Task: estimate the Boltzmann equation in PET-MAD, on a structure that the potential relaxed and DFT didn't result for orthorhombic Ga₄GeO₇ in Pmn2₁ (temperature: 300).
Answer: relative weight of the Wigner coherence term in κ_lat at room temperature (BTE with an ML interatomic potential) 9.77 %, fraction of the scattering of heat-carrying phonons arising from four-phonon (4ph) processes at room temperature in a Boltzmann transport calculation with a machine learning interatomic potential (MLIP) 20.7 %, cutoff MFP giving half of the total lattice thermal conductivity at room temperature by the BTE with a machine-learned force field 19.6 nm, lattice contribution to the a-axis thermal conductivity at room temperature (MLFF + BTE) 2.83 W m⁻¹ K⁻¹, lattice thermal conductivity along the b axis at room temperature from the Boltzmann transport equation with a machine-learning potential 3.46 W m⁻¹ K⁻¹ and c-axis κ_lat at room temperature from Boltzmann transport with a machine-learned force field 3.36 W m⁻¹ K⁻¹

Q: What does Boltzmann equation in PET-MAD, on a structure that the potential relaxed and DFT didn't give for cubic LaP (lanthanum phosphide) in Fm-3m (temperature: 300)?
A: The relative weight of the Wigner coherence term in κ_lat at room temperature (BTE with an ML interatomic potential) is 0.49 %, the fraction of the scattering of heat-carrying phonons arising from four-phonon (4ph) processes at room temperature in a Boltzmann transport calculation with a machine learning interatomic potential (MLIP) is 8.6 %, the cutoff MFP giving half of the total lattice thermal conductivity at room temperature by the BTE with a machine-learned force field is 44.8 nm, the lattice contribution to the a-axis thermal conductivity at room temperature (MLFF + BTE) is 12.56 W m⁻¹ K⁻¹, the lattice thermal conductivity along the b axis at room temperature from the Boltzmann transport equation with a machine-learning potential is 12.56 W m⁻¹ K⁻¹ and the c-axis κ_lat at room temperature from Boltzmann transport with a machine-learned force field is 12.56 W m⁻¹ K⁻¹.

Task: estimate the Boltzmann equation in PET-MAD, on a structure that the potential relaxed and DFT didn't result for rhombohedral SrTiB₂O₆ in R-3 (temperature: 300).
Answer: relative weight of the Wigner coherence term in κ_lat at room temperature (BTE with an ML interatomic potential) 9.89 %, fraction of the scattering of heat-carrying phonons arising from four-phonon (4ph) processes at room temperature in a Boltzmann transport calculation with a machine learning interatomic potential (MLIP) 8.0 %, cutoff MFP giving half of the total lattice thermal conductivity at room temperature by the BTE with a machine-learned force field 13.0 nm, lattice contribution to the a-axis thermal conductivity at room temperature (MLFF + BTE) 5.02 W m⁻¹ K⁻¹, lattice thermal conductivity along the b axis at room temperature from the Boltzmann transport equation with a machine-learning potential 5.02 W m⁻¹ K⁻¹ and c-axis κ_lat at room temperature from Boltzmann transport with a machine-learned force field 3.42 W m⁻¹ K⁻¹

Experimentally, ZnO (P63mc) has a thermal conductivity of 60 W/(m K) (wurtzite, in the basal plane) and a thermal conductivity of 54 W/(m K) (single crystal, along c, 300 K).
Q: What does Boltzmann equation in PET-MAD, on a structure that the potential relaxed and DFT didn't give for zincite (zinc oxide) (temperature: 300)?
A: The relative weight of the Wigner coherence term in κ_lat at room temperature (BTE with an ML interatomic potential) is 0.21 %, the fraction of the scattering of heat-carrying phonons arising from four-phonon (4ph) processes at room temperature in a Boltzmann transport calculation with a machine learning interatomic potential (MLIP) is 13.9 %, the cutoff MFP giving half of the total lattice thermal conductivity at room temperature by the BTE with a machine-learned force field is 131.3 nm, the lattice contribution to the a-axis thermal conductivity at room temperature (MLFF + BTE) is 51.00 W m⁻¹ K⁻¹, the lattice thermal conductivity along the b axis at room temperature from the Boltzmann transport equation with a machine-learning potential is 51.00 W m⁻¹ K⁻¹ and the c-axis κ_lat at room temperature from Boltzmann transport with a machine-learned force field is 60.39 W m⁻¹ K⁻¹.

Task: estimate the Boltzmann equation in PET-MAD, on a structure that the potential relaxed and DFT didn't result for cubic magnesium zinc sulfide Mg₃ZnS₄ in P-43m (temperature: 300).
Answer: relative weight of the Wigner coherence term in κ_lat at room temperature (BTE with an ML interatomic potential) 1.45 %, fraction of the scattering of heat-carrying phonons arising from four-phonon (4ph) processes at room temperature in a Boltzmann transport calculation with a machine learning interatomic potential (MLIP) 8.9 %, cutoff MFP giving half of the total lattice thermal conductivity at room temperature by the BTE with a machine-learned force field 101.0 nm, lattice contribution to the a-axis thermal conductivity at room temperature (MLFF + BTE) 21.41 W m⁻¹ K⁻¹, lattice thermal conductivity along the b axis at room temperature from the Boltzmann transport equation with a machine-learning potential 21.41 W m⁻¹ K⁻¹ and c-axis κ_lat at room temperature from Boltzmann transport with a machine-learned force field 21.41 W m⁻¹ K⁻¹

Q: What does Boltzmann equation in PET-MAD, on a structure that the potential relaxed and DFT didn't give for trigonal lutetium silver telluride LuAgTe₂ in P3m1 (temperature: 300)?
A: The relative weight of the Wigner coherence term in κ_lat at room temperature (BTE with an ML interatomic potential) is 16.65 %, the fraction of the scattering of heat-carrying phonons arising from four-phonon (4ph) processes at room temperature in a Boltzmann transport calculation with a machine learning interatomic potential (MLIP) is 23.7 %, the cutoff MFP giving half of the total lattice thermal conductivity at room temperature by the BTE with a machine-learned force field is 13.0 nm, the lattice contribution to the a-axis thermal conductivity at room temperature (MLFF + BTE) is 0.76 W m⁻¹ K⁻¹, the lattice thermal conductivity along the b axis at room temperature from the Boltzmann transport equation with a machine-learning potential is 0.76 W m⁻¹ K⁻¹ and the c-axis κ_lat at room temperature from Boltzmann transport with a machine-learned force field is 0.47 W m⁻¹ K⁻¹.

In experiments on CuGaTe2 (I-42d), the thermal conductivity is 5.5 W/(m K) (polycrystal, 97% dense, 300 K, absolute steady-state method) and the thermal conductivity is 8 W/(m K) (polycrystal, 295 K, laser flash with Dulong-Petit heat capacity).
Q: What does Boltzmann equation in PET-MAD, on a structure that the potential relaxed and DFT didn't give for tetragonal CuGaTe₂ (copper gallium telluride) in I-42d (temperature: 300)?
A: The relative weight of the Wigner coherence term in κ_lat at room temperature (BTE with an ML interatomic potential) is 1.13 %, the fraction of the scattering of heat-carrying phonons arising from four-phonon (4ph) processes at room temperature in a Boltzmann transport calculation with a machine learning interatomic potential (MLIP) is 15.8 %, the cutoff MFP giving half of the total lattice thermal conductivity at room temperature by the BTE with a machine-learned force field is 190.8 nm, the lattice contribution to the a-axis thermal conductivity at room temperature (MLFF + BTE) is 12.17 W m⁻¹ K⁻¹, the lattice thermal conductivity along the b axis at room temperature from the Boltzmann transport equation with a machine-learning potential is 12.17 W m⁻¹ K⁻¹ and the c-axis κ_lat at room temperature from Boltzmann transport with a machine-learned force field is 12.14 W m⁻¹ K⁻¹.

Task: estimate the Boltzmann equation in PET-MAD, on a structure that the potential relaxed and DFT didn't result for MgTi2O5 in Cmcm (temperature: 300).
Answer: relative weight of the Wigner coherence term in κ_lat at room temperature (BTE with an ML interatomic potential) 9.22 %, fraction of the scattering of heat-carrying phonons arising from four-phonon (4ph) processes at room temperature in a Boltzmann transport calculation with a machine learning interatomic potential (MLIP) 8.6 %, cutoff MFP giving half of the total lattice thermal conductivity at room temperature by the BTE with a machine-learned force field 41.3 nm, lattice contribution to the a-axis thermal conductivity at room temperature (MLFF + BTE) 9.73 W m⁻¹ K⁻¹, lattice thermal conductivity along the b axis at room temperature from the Boltzmann transport equation with a machine-learning potential 7.64 W m⁻¹ K⁻¹ and c-axis κ_lat at room temperature from Boltzmann transport with a machine-learned force field 6.66 W m⁻¹ K⁻¹

Task: estimate the Boltzmann equation in PET-OMat, on a structure that the potential relaxed and DFT didn't result for monoclinic ZnTeO₄ in P2/c (temperature: 300).
Answer: relative weight of the Wigner coherence term in κ_lat at room temperature (BTE with an ML interatomic potential) 7.15 %, fraction of the scattering of heat-carrying phonons arising from four-phonon (4ph) processes at room temperature in a Boltzmann transport calculation with a machine learning interatomic potential (MLIP) 11.6 %, cutoff MFP giving half of the total lattice thermal conductivity at room temperature by the BTE with a machine-learned force field 15.4 nm, lattice contribution to the a-axis thermal conductivity at room temperature (MLFF + BTE) 3.97 W m⁻¹ K⁻¹, lattice thermal conductivity along the b axis at room temperature from the Boltzmann transport equation with a machine-learning potential 3.04 W m⁻¹ K⁻¹ and c-axis κ_lat at room temperature from Boltzmann transport with a machine-learned force field 4.26 W m⁻¹ K⁻¹

Task: estimate the Boltzmann equation in PET-MAD, on a structure that the potential relaxed and DFT didn't result for monoclinic iridium antimonide IrSb₂ in P2₁/c (temperature: 300).
Answer: relative weight of the Wigner coherence term in κ_lat at room temperature (BTE with an ML interatomic potential) 0.57 %, fraction of the scattering of heat-carrying phonons arising from four-phonon (4ph) processes at room temperature in a Boltzmann transport calculation with a machine learning interatomic potential (MLIP) 3.3 %, cutoff MFP giving half of the total lattice thermal conductivity at room temperature by the BTE with a machine-learned force field 83.7 nm, lattice contribution to the a-axis thermal conductivity at room temperature (MLFF + BTE) 13.85 W m⁻¹ K⁻¹, lattice thermal conductivity along the b axis at room temperature from the Boltzmann transport equation with a machine-learning potential 16.22 W m⁻¹ K⁻¹ and c-axis κ_lat at room temperature from Boltzmann transport with a machine-learned force field 15.13 W m⁻¹ K⁻¹

Q: What does Boltzmann equation in PET-MAD, on a structure that the potential relaxed and DFT didn't give for monoclinic Li₄SrCa₂Si₂N₆ in C2/m (temperature: 300)?
A: The relative weight of the Wigner coherence term in κ_lat at room temperature (BTE with an ML interatomic potential) is 13.00 %, the fraction of the scattering of heat-carrying phonons arising from four-phonon (4ph) processes at room temperature in a Boltzmann transport calculation with a machine learning interatomic potential (MLIP) is 7.0 %, the cutoff MFP giving half of the total lattice thermal conductivity at room temperature by the BTE with a machine-learned force field is 10.7 nm, the lattice contribution to the a-axis thermal conductivity at room temperature (MLFF + BTE) is 3.53 W m⁻¹ K⁻¹, the lattice thermal conductivity along the b axis at room temperature from the Boltzmann transport equation with a machine-learning potential is 2.72 W m⁻¹ K⁻¹ and the c-axis κ_lat at room temperature from Boltzmann transport with a machine-learned force field is 3.64 W m⁻¹ K⁻¹.

Q: What does Boltzmann equation in PET-MAD, on a structure that the potential relaxed and DFT didn't give for trigonal zinc hafnium nitride ZnHfN₂ in P3m1 (temperature: 300)?
A: The relative weight of the Wigner coherence term in κ_lat at room temperature (BTE with an ML interatomic potential) is 1.76 %, the fraction of the scattering of heat-carrying phonons arising from four-phonon (4ph) processes at room temperature in a Boltzmann transport calculation with a machine learning interatomic potential (MLIP) is 7.5 %, the cutoff MFP giving half of the total lattice thermal conductivity at room temperature by the BTE with a machine-learned force field is 64.3 nm, the lattice contribution to the a-axis thermal conductivity at room temperature (MLFF + BTE) is 11.95 W m⁻¹ K⁻¹, the lattice thermal conductivity along the b axis at room temperature from the Boltzmann transport equation with a machine-learning potential is 11.95 W m⁻¹ K⁻¹ and the c-axis κ_lat at room temperature from Boltzmann transport with a machine-learned force field is 9.23 W m⁻¹ K⁻¹.